DFT (PBEsol) run on HgCd3S2Se2 (P3m1), +1% biaxial strain in the (0001) plane finished: volume = 26.9 Å³/atom
MACE-MPA-0 (machine-learned potential) run on SrGeO3 (R32), at 5 GPa finished: volume = 12.8 Å³/atom; vs experimental value: SrGeO3 (C2/c) at ambient pressure: volume = 15.91 Å³/atom (293 K, diffraction)